Compound; Space group; Case; experiment; Theory; Remark; Result
Hg2Mg3S4Se; R3m; -; -; WC; doubtful: it includes the strain energy of another functional's geometry; energy of formation -0.90 eV per atom
Ag3AsS3; #161; biaxial ε∥ = -3.6%, (0001) plane; -; TPSS; -; hole mass (harmonic mean over directions) 0.562 m_e
ordered In0.75Ga0.25P; #160; -; -; WC; -; energy of formation -0.22 eV per atom
Pt3Ni3Ge2Si; #6; biaxial ε∥ = -4.5%, (001) plane; -; PBEsol; -; volume 12.8 Å³ per atom
TaNbRu2; P4mm; -; -; PBEsol; -; energy of formation -0.25 eV per atom
Ag3Sn; #221; -; Ag3Sn (Pmmn): volume 18.49 Å³/atom (diffraction); MACE-MPA-0 (machine-learned potential); -; volume 19.6 Å³ per atom
Mg2CdZn5Se8; #160; -; -; MS2; -; calculated smallest direct gap 1.350 eV
Ni5Te8; P-3m1; on the lattice of Cr5Te8; -; PBEsol; -; calculated band gap 0.00 eV
Zr3SiO8; #10; 10 GPa; -; vdW-DF-C09; -; mean electron mass 0.71 electron masses
ZrSi3CGe3; #25; -; -; PBEsol; -; "density 4.325 g/cm³; mean distance to the nearest neighbour 2.181 Å; lattice constant a 3.872 Å; lattice constant b 7.058 Å; lattice constant c 5.695 Å; mean distance from the Zr site to its 4 nearest neighbours 2.442 Å"
CdS; #187; -; -; LDA (VWN); doubtful: it includes the strain energy of another functional's geometry; energy relative to the zinc blende structure 294.5 meV/atom
CoSiSb; #61; -; -; PBE; -; largest spin moment on one atom 0.000 μB
CoCu3; #65; uniaxial strain ∥ [100]: +1%; -; PBE; -; "density of states within about 0.2 eV of the Fermi level 0.678 states/eV per atom; mean Fermi velocity 3.447 10⁵ m/s; spin polarisation near the Fermi level -49.05 %; largest spin moment on one atom 1.337 μB"
ordered CdS0.75Te0.25; #156; -; -; PBEsol; -; "shear modulus (Hill average) 14.97 GPa; Young's modulus (Hill average) 41.12 GPa; elastic constant C11 75.68 GPa; elastic constant C12 46.22 GPa; elastic constant C13 39.68 GPa; elastic constant C33 85.61 GPa"
NbVO5; Cm; -; -; PBEsol; -; mean electron mass 1.21 electron masses
Ni4SiGeO8; F-43m; -4.5% biaxial strain in the (001) plane; -; PBE; doubtful; hole mass (harmonic mean over directions) 1.467 m_e